| crystal | symmetry | case | theory | remark | result | observed |
|---|---|---|---|---|---|---|
| HfCrSi₂C₄ | P3m1 | with the lattice vectors of HfTaSi₂C₄ | r²SCAN | without LO-TO splitting | ω_max(Γ) 747 cm-1 | - |
| AlVO4 | C2/m | - | SevenNet-l3i5 (machine-learned potential) | - | mean atomic volume 11 Å3/atom | - |
| marcasite iron disulphide | - | -0.75% (001) biaxial strain | HSEsol | - | calculated Eg^dir 2.988 eV | - |
| GaP | I4mm | - | GGA-PBEsol | - | mean atomic volume 18 Å3/atom | GaP (F-43m): volume = 20.24 Å³/atom (diffraction) |